[r²SCAN] Ag1 Ga1 Se1 Te1 (space group I212121): bulk modulus = 50 GPa
[r²SCAN] Ge1 O1 Y1 (space group P4/nmm): shear modulus = 46 GPa, Young's modulus = 119 GPa
[HSE] SrGa2(SeO3)4 (space group P-1): theoretical least direct gap = 5.84 eV, theoretical band gap with spin-orbit coupling = 5.80 eV, density = 4.61 g/cm³, energy above competing phases = -10 meV/atom
[r²SCAN] Sr3Ga3Ge2NbO14 (space group P321): bulk modulus = 101 GPa
[r²SCAN] La1 Mg2 Si2 (112) surface (space group P4/mmm): surface energy = 1.11 J/m2
[r2SCAN, against HSE06's band edges] CaZnOS (space group P63mc), Tl on Ca's site: defect's acceptor level, above the valence-band top = 1.89 eV, defect's deepest level, from the nearer band edge = 1.89 eV, peak of the defect's emission = 1.38 eV, defect's classical barrier to capture = 0.62 eV
[r²SCAN] Ga1 Sc6 Si2 (space group P-62m): density = 3.53 g/cm³, energy above competing phases = 34 meV/atom, cohesive energy = 4.66 eV/atom, states at Fermi level = 0.43 per eV per atom
[G₀W₀@r2SCAN (with r2SCAN's spin-orbit coupling added)] Ag2CdSiTe2Se2 (space group C2): theoretical least direct gap by G0W0 with spin-orbit coupling = 1.29 eV, theoretical excess of the least direct gap over the band gap by G0W0 with spin-orbit coupling = 0.00 eV
[HSE] In31 Mo1 S32 Te16 (space group Cm): theoretical band gap = 1.60 eV
[r2SCAN, against HSE06's band edges] Mo1 O6 Y2 (space group C2/c), As interstitial defect: defect's donor level, below the conduction-band bottom = 0.94 eV, defect's deepest level, from the nearer band edge = 1.49 eV
[GGA-PBEsol] TiCoNi2 (space group Amm2): bulk modulus = 219 GPa
[r²SCAN] Co13 Pt3 (space group P-6m2): volume = 11.7 Å³/atom
[r²SCAN] La2FeC (space group Immm): mean surface energy of the equilibrium shape = 0.75 J/m², share of the equilibrium shape on its main form of face = 48 %, flatness of the equilibrium shape = 2.45, elongation of the equilibrium shape = 1.2, sphericity of the equilibrium shape = 0.80, formation energy of a 5 nm particle = 0.025 eV per atom
[r²SCAN] O10 P3 Pb2 (010) surface (space group Cm): surface energy = 0.38 J/m2
[r2SCAN, for its lowest face] Hf3 Sc1 Si4 (space group Pmm2): surface energy = 1.56 J/m², work function = 4.17 eV
[r2SCAN+rVV10] Bi2 La1 Pb2 (space group Cmcm): volume = 31.4 Å³/atom
[r2SCAN+D4] C32 F48 Pt3 S16 V1 (space group P-1): volume = 14.4 Å³/atom
[r²SCAN] Al1 O3 V1 (space group R-3) (remark: the magnetic order is undecided): largest atomic moment = 1.46 μB, magnetisation = 0.00 T
[r²SCAN] Ga1 P1 S1 Zn1 (space group R3m): electronic permittivity by r2SCAN = 7.25
[r2SCAN+U] Fe17 O18 (space group P-1): energy of formation = -1.45 eV/atom
[r²SCAN] TaNb3Ni2 (space group Fmm2): bulk modulus = 210 GPa
[r2SCAN+rVV10] CuCdGaS3 (space group C2221): density = 4.64 g/cm³, energy above competing phases = 22 meV/atom, cohesive energy = 3.66 eV/atom
[r²SCAN] Mg1 O7 S2 (100) surface (space group P212121): ionization energy = 8.71 eV
[r2SCAN+rVV10] Al2SiS (space group I-42d): density = 2.20 g/cm³, energy above competing phases = 92 meV/atom, cohesive energy = 4.28 eV/atom
[r2SCAN+rVV10] Ga11 Mn1 Se30 (space group P1) (remark: the magnetic order is undecided): largest atomic moment = 3.80 μB, magnetisation = 0.04 T, lead of parallel spins over the best other order = 0.0 meV per magnetic atom
[r²SCAN] La16 Si11 Zn1 (space group P-4), no spin: volume = 29.0 Å³/atom
[r2SCAN+rVV10] Sn3Ge (space group P-4m2): net moment = 0.00 μB/atom
[r²SCAN] Mg2 N2 Sr1 (space group P-3m1): bulk modulus = 102 GPa
[HSE] layered perovskite Sr2MoO4 (space group I4/mmm): theoretical band gap = 0.00 eV; vs measured: band gap = 0 eV (a metal, no gap)
[r2SCAN+rVV10] As7 Bi24 S48 Tc1 (space group P1): volume = 25.1 Å³/atom
[GGA-PBEsol] BaPb3-type YAl3 (01-12) surface: surface energy = 1.34 J/m2
[r²SCAN] Cd3 Pd1 (112) surface (space group I4/mmm): work function = 4.39 eV